crystal; symmetry; case; functional; remark; result; experiment
MgO (magnesia); -; +2.4% biaxial strain in the (111) plane, other dimensions held; r2SCAN meta-GGA; -; calculated band gap 4.7 eV; unstrained MgO (rock salt, Fm-3m): band gap 7.83 eV
TiSiO₄ (titanium orthosilicate); F4̄3m, #216; -; GGA-PBEsol; doubtful; reciprocal of the direction-averaged inverse hole effective mass 1.628 m_0; -
Ca₃PSb; Pmm2, #25; -2.25% biaxial strain in the (010) plane; PET-MAD-S 1.6 (machine-learned potential); -; V/N 33 Å³ per atom; -
PtNi3GeSi3; Pm; -; SevenNet-0 (machine-learned potential); -; "VRH shear modulus G 36.16 GPa; VRH Young's modulus 100.6 GPa"; -
CdPtH₆; R3̄, #148; at 3 GPa; PET-OMAD-S (machine-learned potential); -; V/N 8 Å³ per atom; -
PtPdSi; Amm2, #38; -; GGA-PBEsol; -; formation energy per atom -0.7 eV/atom; -
MoCrNi2; P4/mmm; +1.2% biaxial strain in the (001) plane; PET-MAD-S 1.6 (machine-learned potential); -; "E(ε) − E(0) 4.148 meV atom⁻¹; average in-plane stress (tensile positive) 4.397 GPa"; -
CdHgZn2Se4; P3m1; +3% biaxial strain in the (0001) plane, other dimensions held; PBE0; -; calculated band gap 1.4 eV; -
Suzuki-type Na₆MnCl₈; -; +3% uniaxial strain along [110]; GGA-PBEsol; -; "largest on-site spin moment 4.337 μB; E(ε) − E(0) 1.887 meV atom⁻¹; axial stress under uniaxial loading (tensile positive) 0.863 GPa"; -
SnSi₁₁; P3m1, #156; -0.75% biaxial strain in the (0001) plane; GGA-PBEsol; -; V/N 21 Å³ per atom; -
HfTiCN; P4/mmm, #123; -; PET-OMAD-S (machine-learned potential); without LO-TO splitting; highest Γ-point phonon frequency 667 cm⁻¹; -
GaIn₂N₃; Cmcm, #63; -; vdW-DF-C09; -; calculated band gap 0.2 eV; -